MgCdZn2O4 (space group Pm) by r²SCAN+D3(BJ) => mean electron mass 0.22 m_e
ordered Si$_{0.5}$Ge$_{0.5}$O$_{2}$ (space group I4$_{1}$md), uniaxial strain ε = +2% along [001] by DFT (PBEsol) (remark: without LO-TO splitting) => top optical phonon 873 cm-1
KSn$_{2}$AsF$_{2}$ (space group P-6m2), 2 GPa by DFT (LDA) => volume 20 Å³/atom
In$_{2}$AlP$_{3}$ (space group P3m1), under uniaxial strain of +1.6% in the [0001] direction, other dimensions fixed by GFN1-xTB (tight binding) => energy relative to the unstrained cell 2.274 meV/atom, uniaxial stress, positive in tension 1.855 GPa
TiGeO$_{4}$ (space group Cmmm) by DFT (PBEsol) (remark: without LO-TO splitting) => top optical phonon 790 cm-1
SnHgS$_{2}$ (space group R3m) by HSE06@PBE => computed smallest direct gap 1.691 eV
Ti$_{6}$CN$_{5}$ (space group C2/m), ε$_{biax}$ = +1.5% in the (100) plane by PET-OMat-S (machine-learned potential) => energy relative to the unstrained cell 6.975 meV/atom, mean in-plane stress, positive in tension 7.587 GPa
CrZn3Tl2Se4 (space group P-4m2), on the lattice of CrCo3Tl2Se4 by rev-vdW-DF2 => mean distance to the nearest neighbour 2.650 Å, mean distance from the Zn site to its 4 nearest neighbours 2.524 Å
LiFeP (space group P4/nmm), uniaxial strain ε = -3% along [001] by LDA (VWN) => computed band gap 0.0 eV
VInP2Cl2 (space group P-6m2, hexagonal) by DFT (LDA) => density of states within about 0.2 eV of the Fermi level 0.730 states/eV per atom
SrZn$_{2}$ (space group Fd-3m) by RPBE => energy of formation -0.2 eV/atom
ordered W$_{0.5}$Mo$_{0.5}$O$_{3}$ (space group Imma) by DFT (r2SCAN) => volume 14 Å³/atom
wurtzite ZnO (space group P6$_{3}$mc), under uniaxial strain of +2.4% in the [0001] direction, other dimensions fixed by DFT (PBE) (remark: without LO-TO splitting) => top optical phonon 494 cm-1; vs measured: unstrained ZnO (P63mc): highest zone-centre phonon = 551.7 cm⁻¹ (single crystal, 10 K, inelastic neutron scattering)
Ti2CdPb (space group P4/mmm) by DFT (PBE) => density of states within about 0.4 eV of the Fermi level 0.910 states/eV per atom, energy relative to the Pmmm order -24.36 meV/atom
Cs$_{2}$SnPbCl$_{3}$Br$_{3}$ (space group Pm), 4.5 GPa by LAK => mean electron mass 0.26 m_e
HgCl2, sheet by DFT (r2SCAN) => ionization energy 8.0 eV
ordered ZnS$_{0.5}$Se$_{0.5}$ (space group R-3m) by DFT (PBE) => energy of formation -0.4 eV/atom
IrAl$_{5}$ (space group R-3c), ε$_{biax}$ = -0.8% in the (0001) plane by DFT (PBEsol) => lattice constant a 4.634 Å, lattice constant c 28.68 Å, density 6.111 g/cm³, mean distance to the nearest neighbour 2.663 Å, shortest distance from Ir to its first shell of neighbours 2.678 Å, longest distance from Ir to its first shell of neighbours 2.837 Å
ZrSn$_{4}$S$_{10}$ (space group P-3m1), ε$_{biax}$ = -0.8% in the (0001) plane by PBE+D3(BJ) => lattice constant a 3.631 Å, lattice constant c 29.08 Å, density 4.434 g/cm³, mean distance to the nearest neighbour 2.569 Å, shortest distance from Zr to its first shell of neighbours 2.557 Å, longest distance from Zr to its first shell of neighbours 2.557 Å
SnNCl (space group P3m1), uniaxial strain ε = -1% along [1-100] by HSE06@PBE => computed band gap 1.9 eV
VPtSi (space group F-43m) by DFT (PBE) => density of states within about 0.2 eV of the Fermi level 0.797 states/eV per atom, spin polarisation near the Fermi level 98.79 %, largest spin moment on one atom 1.039 μB
ordered Si$_{0.5}$Ge$_{0.5}$ (space group Imm2), uniaxial strain ε = +0.8% along [100] by DFT (PBEsol) (remark: doubtful: the gap is so narrow that the bands may be inverted) => hole mass (harmonic mean over directions) 0.153 m_e
HfZr$_{2}$TaO$_{8}$ (space group C222) by DFT (r2SCAN) (remark: doubtful) => density of states within about 0.4 eV of the Fermi level 0.286 states/eV per atom
pseudobrookite-type MgTi$_{2}$O$_{5}$ by SevenNet-l3i5 (machine-learned potential) => volume 12 Å³/atom; vs measured: volume = 11.37 Å³/atom (diffraction)
GeBi$_{2}$Sb$_{2}$Te$_{7}$ (space group P-3m1) by DFT (LDA) => energy of formation -0.2 eV/atom
BaPbZr$_{2}$O$_{6}$ (space group I4mm), ε$_{biax}$ = -0.8% in the (001) plane by DFT (PBEsol) => strain normal to the (001) plane 0.703 %
PbSiGe$_{2}$ (space group P3m1) by MACE-MPA-0 (machine-learned potential) => volume 27 Å³/atom
MnFeGa4O8 (space group F-43m) by DFT (PBEsol) (remark: not the ground state) => volume 11 Å³/atom
Y$_{6}$ScInN$_{8}$ (space group C2/m), ε$_{biax}$ = +2% in the (001) plane by DFT (PBEsol) => volume 14 Å³/atom
Na2CuP (space group Cmcm), -1.2% uniaxial strain along [100] by DFT (PBEsol) => hole mass (harmonic mean over directions) 0.547 m_e, energy relative to the unstrained cell 0.737 meV/atom, uniaxial stress, positive in tension -0.939 GPa
K$_{3}$NbO$_{8}$ (space group I-42m), ε$_{biax}$ = +3.6% in the (100) plane by DFT (r2SCAN) => energy relative to the unstrained cell 7.154 meV/atom, mean in-plane stress, positive in tension 2.298 GPa
ZrTiO4 (space group Cmmm), +0.5% biaxial strain in the (001) plane by PET-OMAD-S (machine-learned potential) => energy relative to the unstrained cell 0.584 meV/atom, mean in-plane stress, positive in tension 1.642 GPa